When monoclinic ordered BaSi$_{1.75}$Ge$_{0.25}$ in C2 is calculated with PBEsol, the cell volume per atom is 25.2 Å³ per atom.

We ran GFN1-xTB (tight binding) on trigonal B$_6$PN$_5$ in P31m and found that its cell volume per atom is 6.8 Å³ per atom.

We ran SevenNet-l3i5+D3(BJ) (machine-learned potential) on rhombohedral LuScNi$_2$Sb$_2$ (lutetium scandium nickel antimonide) in R3m and found that its K$_0$ is 121 GPa.

When α-Li$_3$N is calculated with optB88-vdW, the average electron effective mass is 0.33 mₑ.

When the (110) surface plane of B1 InN (d$_{slab}$ = 21.4 Å) is calculated with PBE (remark: doubtful: it includes the strain energy of another functional's geometry), the surface energy is 1.41 J m⁻².

When bulk Rb2PtI6 (Fm-3m) is measured, the optical gap is 1.33 eV (powder). We ran HSE06@PBE on the (111) surface plane of cubic Rb$_2$PtI$_6$ (rubidium platinum iodide) in Fm$\bar{3}$m (d$_{slab}$ = 19.3 Å) and found that its calculated band gap E$_g$ is 1.28 eV.

We ran r2SCAN+D3(BJ) on a two-dimensional (2D) nanosheet of monoclinic WMoS$_2$Te$_2$ in Cm (1L) and found that its CBM depth below vacuum is 3.82 eV.

When the (010) surface plane of orthorhombic In$_2$Al$_3$PAs$_4$ in Imm2 (d$_{slab}$ = 4.1 Å) is calculated with PBE (remark: doubtful: it includes the strain energy of another functional's geometry), the surface energy is 0.54 J m⁻².

When a neutral S vacancy defect (Vac$_{S}$) (site 1 of 4) in hexagonal Mo$_3$SnS$_8$ (molybdenum tin sulfide) in P$\bar{6}$m2 (36-atom simulation cell) is calculated with GFN1-xTB (tight binding) (remark: doubtful: it relaxed to a cell whose proportions differ from the given one's by over 8%), the near-Fermi-level density of states (DOS, window half-width ≈ 0.4 eV) is 0.097 states/eV per atom.

When rhombohedral FePd intermetallic in R$\bar{3}$m is calculated with PET-OMat-S (machine-learned potential) (remark: without LO-TO splitting), the highest optical phonon frequency at Γ is 237 cm-1.

We ran optB88-vdW on a neutral Ta vacancy in ScTaO4 in C2/c (24-atom cell) and found that its total spin magnetic moment of the cell is 5 μB and its largest local spin magnetic moment μ$_{spin}$ is 0.865 μB.

When CuPt-ordered Ga$_{0.5}$Al$_{0.5}$As in R3m is calculated with HSE06@PBE, the calculated widest gap in the density of states around E$_F$ is 1.606 eV and the calculated E$_{LUMO}$ − E$_{HOMO}$ is 1.606 eV.

Experimentally, GeSe (Pnma) has a volume of 22.57 Å³/atom (diffraction). We ran rev-vdW-DF2 on alpha-GeSe in Pnma and found that its cell volume per atom is 23.6 Å³ per atom.

When the (110) surface plane of tetragonal PtNiSi$_2$ (platinum nickel silicide) in P4mm (d$_{slab}$ = 6.9 Å) is calculated with PBE, the work function Φ is 5.00 eV.

Measurements on NbNO (P21/c) find a volume of 10.65 Å³/atom (diffraction). We ran PBE on tetragonal NbNO in I4$_1$md and found that its cell volume per atom is 13.5 Å³ per atom.

We ran r2SCAN on a neutral Sn interstitial in SnPtS3Se in Ima2 (24-atom cell) and found that its largest displacement magnitude among host-lattice atoms is 0.093 angstrom.